| formula | space group | functional | result | experiment |
|---|---|---|---|---|
| Ra$_3$CoO$_5$ | I4/mcm, #140 | r2SCAN+U | theoretical smallest direct band-gap energy E$_g$,dir 0.90 eV | - |
| LiTlSr$_2$O$_4$ | I4/mmm, #139 | DFT (r2SCAN) | theoretical smallest direct band-gap energy E$_g$,dir 1.49 eV | - |
| Be$_3$MnO$_4$ | P2$_1$, #4 | r2SCAN+U | theoretical smallest direct band-gap energy E$_g$,dir 4.25 eV | - |
| K3AlC6 | Pm-3m | DFT (r2SCAN) | theoretical smallest direct band-gap energy E$_g$,dir 2.25 eV | - |
| NaLuO$_2$ | R$\bar{3}$m, #166 | hybrid DFT (HSE06) | theoretical smallest direct band-gap energy E$_g$,dir 5.49 eV; mass per unit volume 7.22 g/cc | - |
| CaTaO$_2$N | P$\bar{1}$, #2 | hybrid DFT (HSE06) | theoretical smallest direct band-gap energy E$_g$,dir 4.70 eV; mass per unit volume 6.74 g/cc; decomposition energy ΔE$_d$ (compound minus competing phases) 27 meV per atom | CaTaO2N (perovskite, Pnma): band gap = 2.4 eV |
| Li$_2$BeO$_2$ | Iba2, #45 | hybrid DFT (HSE06) | theoretical smallest direct band-gap energy E$_g$,dir 8.09 eV; mass per unit volume 2.39 g/cc | - |
| La$_6$Mn$_4$P$_4$O$_7$ | P$\bar{4}$m2, #115 | hybrid DFT (HSE06) | theoretical smallest direct band-gap energy E$_g$,dir 1.75 eV; mass per unit volume 5.49 g/cc | - |
| CsRbFe$_2$Te$_4$ | Cm, #8 | r2SCAN+rVV10 | theoretical smallest direct band-gap energy E$_g$,dir 0.88 eV | - |
| m-ZrO$_2$ | - | hybrid DFT (HSE06) | theoretical smallest direct band-gap energy E$_g$,dir 5.28 eV | smallest direct gap = 5.3 eV (monoclinic, electron energy loss spectroscopy) |
| BaSrH$_2$Cl$_2$ | P4/nmm, #129 | hybrid DFT (HSE06) | theoretical smallest direct band-gap energy E$_g$,dir 4.70 eV; mass per unit volume 3.82 g/cc; decomposition energy ΔE$_d$ (compound minus competing phases) 11 meV per atom | - |
| Sr$_2$Ge | Fm$\bar{3}$m, #225 | hybrid DFT (HSE06) | theoretical smallest direct band-gap energy E$_g$,dir 0.74 eV | - |
| GdIn$_3$O$_6$ | P$\bar{3}$m1, #164 | DFT (r2SCAN) | theoretical smallest direct band-gap energy E$_g$,dir 1.71 eV | - |
| zavaritskite (BiOF) | - | hybrid DFT (HSE06) | theoretical smallest direct band-gap energy E$_g$,dir 4.55 eV | band gap = 3.93 eV (powder, diffuse reflectance) |
| Y$_4$Te$_3$Se$_3$ | R3m, #160 | hybrid DFT (HSE06) | theoretical smallest direct band-gap energy E$_g$,dir 2.13 eV | - |
| Tl$_3$PS$_6$ | P1, #1 | hybrid DFT (HSE06) | theoretical smallest direct band-gap energy E$_g$,dir 2.69 eV | - |
| MnRh$_2$TeSe$_3$ | R$\bar{3}$m, #166 | r2SCAN+rVV10 | theoretical smallest direct band-gap energy E$_g$,dir 0.56 eV | - |
| Be$_2$SiO$_4$ | R$\bar{3}$, #148 | hybrid DFT (HSE06) | theoretical smallest direct band-gap energy E$_g$,dir 7.95 eV | band gap = 8.5 eV (single crystal, 300 K, estimate from VUV reflection and luminescence excitation spectra) |
| PdPtBr4 | P42/m | hybrid DFT (HSE06) | theoretical smallest direct band-gap energy E$_g$,dir 2.04 eV | - |
| Th$_3$Zr$_2$Pt$_5$Sn$_5$ | C2, #5 | hybrid DFT (HSE06) | theoretical smallest direct band-gap energy E$_g$,dir 1.30 eV | - |
| Cs$_2$AgCuBr$_6$ | C2/m, #12 | HSEsol | theoretical smallest direct band-gap energy E$_g$,dir 1.00 eV; mass per unit volume 4.79 g/cc; decomposition energy ΔE$_d$ (compound minus competing phases) 22 meV per atom | - |
| Cs$_2$NiCoO$_4$ | C2, #5 | r2SCAN+U | theoretical smallest direct band-gap energy E$_g$,dir 1.47 eV | - |
| PbSb2O6-type CaSb2O6 | P-31m | hybrid DFT (HSE06) | theoretical smallest direct band-gap energy E$_g$,dir 5.10 eV | - |
| Ca$_2$NBr | R$\bar{3}$m, #166 | hybrid DFT (HSE06) | theoretical smallest direct band-gap energy E$_g$,dir 3.60 eV; mass per unit volume 3.54 g/cc; decomposition energy ΔE$_d$ (compound minus competing phases) -112 meV per atom | - |